Computed values

* Cu3 Ni1 Ti2 in Fddd, No. 70: DFT (r2SCAN) shortest Ti–Cu bond length 2.49 Å, shortest Ti–Ni bond length 2.49 Å, nearest-neighbour Cu–Cu distance 2.52 Å
* Ba1 Co2 O8 P2 in P-3, No. 147: r²SCAN+U electric field gradient (EFG) V_zz at barium nuclei -1.66 ×10²¹ V/m², η_Q(Ba) 0.00, Ba quadrupolar coupling magnitude 9.47 MHz, highest Ba NQR frequency 4.74 MHz, electric field gradient (EFG) V_zz at cobalt nuclei 2.06 ×10²¹ V/m², η_Q(Co) 0.00
* indium niobate in C2/m, No. 12: DFT (r2SCAN) K_0 165 GPa; vs expt.: InNbO4 (P2/c): bulk modulus 179 GPa (powder, synchrotron X-ray diffraction under pressure)
* wurtzite copper(I) iodide in P6_3mc, No. 186: r²SCAN+rVV10 electron effective mass 0.19 m₀; vs expt.: CuI (F-43m): electron mass 0.3 m_e (quoted handbook value)